Calculated properties

Compound  Space group  System  Method  Result  observed
VTi2ZrSi4  Pmmm  +4.5% shear, axes [100] and [010]  PBEsol  computed band gap 0.00 eV  -
KLiH2S2  P-4m2  at 12 GPa  BLYP  computed band gap 1.81 eV  -
rutile-type silicon(IV) oxide  -  -  PBE  volume 8.0 Å³ per atom  volume 7.76 Å³/atom (diffraction)
AlB2-type tantalum diboride  P6/mmm  -  SCAN  volume 9.0 Å³ per atom  volume 8.98 Å³/atom (diffraction)
Au2ZnSnS4  I-42m  -  PBEsol  volume 22.1 Å³ per atom  -
Al2PAs  P3m1  (0001) biaxial strain, ε = +2.4%  PET-MAD-S 1.6 (machine-learned potential)  energy relative to the unstrained cell 13.23 meV/atom; mean in-plane stress, positive in tension 3.923 GPa  -
FeAl3Co4  P4/mmm  -  EAM (force field)  elastic constant C44 84.67 GPa  -
Sc2BaB2O7  R32  -  PBEsol  formation energy -3.03 eV per atom  -